DFT (r2SCAN) predicts that ordered Ca2CdSb0.5As0.5Bi (Cm) has a me* of 0.32 m_e.
PBEsol+DMFT predicts that MoSbF6 (R-3) has a maximum dynamically screened moment of a d shell in the paramagnetic state of 2.880 μ_B and a maximum short-time (τ = 0) d-shell moment of 2.973 μ_B.
DFT-PBEsol predicts that In2Ga4P3Sb3 (P3m1) has an atomic volume of 26.0 Å3/atom.
PET-MAD-S 1.6 (machine-learned potential) gives ordered Cd0.75Hg0.25S0.25Te0.75 (P3m1) (-1.5% uniaxial strain along [11-20]) an atomic volume of 32.5 Å3/atom.
PET-OMAD-S (machine-learned potential) predicts that ordered TiZnIn0.5Ga0.5 (P-6m2) has a minimum optical phonon frequency ω_min at the Γ point (imaginary modes negative) of -38.84 cm⁻¹.
DFT (r2SCAN) gives SnCGeSi5 (Pmm2) (+6.75% shear strain between [001] and [010]) a mean nearest-neighbour distance of 2.192 Å, a shortest Ge–X distance (X in the first shell) of 2.180 Å and a maximum first-shell Ge–neighbour separation r_max of 2.414 Å.
AM05+SOC predicts that AlHfIr2 (Fm-3m) (on the lattice of MgHfIr2) has a density of states within about 0.2 eV of the Fermi energy of 0.806 states/eV per atom and an average band velocity magnitude at EF of 2.994 10⁵ m/s.
DFT (r2SCAN) gives Sn5Pb3Si2 (Cm) an atomic volume of 33.6 Å3/atom.
hybrid DFT (HSE06) gives AuInTe4 (C2/m) (-1.5% biaxial strain in the (001) plane) a minimum optical phonon frequency ω_min at the Γ point (imaginary modes negative) of 38.27 cm⁻¹.
DFT (LDA) predicts that AuAg2In (P4/mmm) has an atomic volume of 17.0 Å3/atom.
DFT-PBEsol predicts that SrCaNI (R-3m) has a theoretical Eg of 2.07 eV.
PBEsol+DMFT gives Hf2VS3Te3 (P3m1) a maximum dynamically screened moment of a d shell in the paramagnetic state of 1.685 μ_B, a maximum short-time (τ = 0) d-shell moment of 2.332 μ_B and a m*/m_band of 2.833.
PBEsol+DMFT gives Mn2Co3Al (Cmmm) (+1.5% biaxial strain in the (100) plane) a maximum dynamically screened moment of a d shell in the paramagnetic state of 3.281 μ_B and a maximum short-time (τ = 0) d-shell moment of 3.499 μ_B.
DD-PBE0 predicts that C2BrNO (P-1) (at 3 GPa) has a theoretical Eg of 5.43 eV.
DFT-PBEsol predicts that Sc2S2Se (Immm) has a harmonic mean of the directional hole effective masses of 0.309 m_e, a G_Hill of 36.38 GPa, a Hill Young's modulus EH of 90.44 GPa, an isotropic Poisson ratio (VRH) of 0.243 and a vL (polycrystal) of 5.516 km/s.
hybrid DFT (HSE06) predicts that orthorhombic RuB2 (+1% biaxial strain in the (100) plane) (remark: without LO-TO splitting) has a highest-frequency Γ mode without LO–TO splitting of 847 cm⁻¹.
hybrid DFT (HSE06) predicts that GaB2AlN3As (Pm) has an atomic volume of 10.3 Å3/atom.
DFT (r2SCAN) gives ordered Cs0.5Rb0.5H2N (Pm) (on the lattice of CsKH4N2) (remark: without LO-TO splitting) a highest-frequency Γ mode without LO–TO splitting of 3453 cm⁻¹.
LDA (VWN) gives TiF (R-3m) (remark: doubtful: the average over energy may be far from the value at the Fermi level itself, and can even change the other way) a density of states within about 0.2 eV of the Fermi energy of 0.336 states/eV per atom and an average band velocity magnitude at EF of 1.646 10⁵ m/s.
DD-RSH-CAM gives Ca3PbS4 (P4/mmm) a theoretical direct gap Eg,dir of 1.917 eV.
DFT-PBEsol predicts that Ca2NiPd (Fm-3m) (remark: without LO-TO splitting) has a highest-frequency Γ mode without LO–TO splitting of 221 cm⁻¹.
DFT (r2SCAN) gives LaCu2InO4 (P-3m1) (+3% biaxial strain in the (0001) plane) (remark: without LO-TO splitting) a highest-frequency Γ mode without LO–TO splitting of 705 cm⁻¹.
Experimentally, LaIrP (I41md) has a band gap of 0 eV (a metal, no gap). hybrid DFT (HSE06) predicts that LaIrP (P63/mmc) has a theoretical Eg of 0.00 eV.
DFT-PBEsol gives TiPd7 (Fm-3m) a theoretical Eg of 0.00 eV.
DFT (r2SCAN) predicts that TlPdF3 (Pm-3m) has a density of states within about 0.4 eV of the Fermi energy of 0.280 states/eV per atom.
DFT-PBEsol predicts that AgAuSn4 (P4/mmm) has a ρ × λ parallel to the c axis of 9.063 10⁻¹⁶ Ω m².
In experiments on TiSe2 (1T, normal state (1x1x1), P-3m1), the band gap is 0.08 eV (300 K, ARPES). GFN1-xTB (tight binding) gives TiSe2 (I41/amd) (remark: doubtful: it relaxed to a cell whose proportions differ from the given one's by over 8%) a theoretical Eg of 0.26 eV.
DFT (r2SCAN) gives MgTlSb (P4/nmm) (remark: doubtful) a unit-cell parameter c of 7.552 Å.
DFT (r2SCAN) gives Sc6In3P2N (C2/m) a density of 4.692 g/cc, a mean nearest-neighbour distance of 2.539 Å, a unit-cell edge length a of 6.125 Å, a lattice constant b of 10.60 Å, a unit-cell parameter c of 7.799 Å and a lattice angle β of the conventional cell of 105.2 degrees.
LDA (VWN) predicts that AgCu2Pt (I-4m2) (remark: doubtful) has an average band velocity magnitude at EF of 7.693 10⁵ m/s.
DFT-PBEsol predicts that IrCu8 (I4/mmm) (+0.75% uniaxial strain along [110]) has a density of states within about 0.2 eV of the Fermi energy of 0.473 states/eV per atom, a strain energy of 0.196 meV per atom and a uniaxial stress (tension positive) of 0.638 GPa.
Experiment gives unstrained SrCuO2 (Cmcm) a band gap of 1.42 eV (single crystal, 300 K, polarized absorption). DFT-PBEsol predicts that SrCuO2 (Cmcm) (-1% biaxial strain in the (010) plane) (remark: doubtful: a missing or small moment may come from starting with too little spin, or none) has a theoretical Eg of 0.00 eV.